First-principles data

compound	space group	case	method	remark	magnetization M [μB per atom]	experiment
Ni$_{5}$Pd	R32, No. 155	-	hybrid DFT (HSE06)	-	0.76	-
Nb$_{5}$Fe	P4/mmm, No. 123	-	HISS	-	0.02	-
PdNi4	I4/m	-	PBEsol+SOC	-	0.58	-
MnGa$_{4}$	Im-3m, No. 229	P = 8 GPa	DFT (LDA)	-	0.00	-
CaMn$_{2}$Bi$_{2}$	I4/mmm, No. 139	P = 0.5 GPa	hybrid DFT (HSE06)	-	0.00	-
MgMnC$_{2}$O$_{6}$	R-3, No. 148	-	SOGGA11	-	0.50	-
PtTiTe$_{3}$S	P3m1, No. 156	-	r2SCAN+SOC	-	0.03	-
Ti$_{2}$CuPd$_{5}$	I4/mmm, No. 139	(001) biaxial strain, ε$_{∥}$ = -3.6%, ε$_{⊥}$ = 0	DFT-PBEsol	doubtful: two programs disagree under PBEsol	0.10	-
Pb$_{2}$Mn$_{2}$S$_{3}$Te	Pm, No. 6	-	DFT (r2SCAN)	not the ground state	1.25	-
CrAu$_{8}$	I4/mmm, No. 139	-	PBEsol+SOC	-	0.48	-
Ba$_{2}$VO$_{4}$	I4/mmm, No. 139	-	DFT-PBEsol	-	0.11	-
L21 Co$_{2}$MnGa	-	(111) biaxial strain, ε$_{∥}$ = +2%, ε$_{⊥}$ = 0	N12	-	1.02	unstrained Co2MnGa (cubic Heusler, Fm-3m): saturation moment per atom = 1.01 μB
VMoSe$_{4}$	P-6m2, No. 187	-	PBEsol+SOC	-	0.14	-
MnNi$_{7}$	Fm-3m, No. 225	-0.75% (001) biaxial strain	DFT-PBEsol	-	0.96	-
La$_{2}$FeSn	R3m, No. 160	-	DFT (r2SCAN)	not the ground state	0.46	-
CoPtNi2N	P4/mmm	-	rev-vdW-DF2+SOC	not the ground state	0.00	-
VWS4	Amm2	on the lattice of NbWS4	BEEF-vdW	-	0.16	-
VPt$_{2}$S$_{6}$	C2/m, No. 12	-	PBEsol+SOC	-	0.11	-
Mn$_{2}$RhB$_{2}$	Cmmm, No. 65	shear strain of +3% between the [010] and [001] directions	hybrid DFT (HSE06)	-	1.57	-
NbCo$_{5}$	Cmmm, No. 65	-	DFT-PBEsol	-	0.78	-
Fe$_{3}$PdO	Pm-3m, No. 221	keeping the Fe$_{3}$PdN lattice	DFT (r2SCAN)	-	1.71	-
SrErIr$_{4}$	F-43m, No. 216	-	DFT (r2SCAN)	-	0.48	-
SrRuO$_{3}$	I4/mcm, No. 140	+1% (110) biaxial strain	TASK	-	0.43	unstrained SrRuO3 (orthorhombic): saturation moment per atom = 0.28 μB (low temperature)
inverse Heusler Fe2CoSi	F-43m	-	BEEF-vdW	-	1.25	saturation moment per atom = 1.3 μB (polycrystal, 1.8 K, SQUID magnetometry)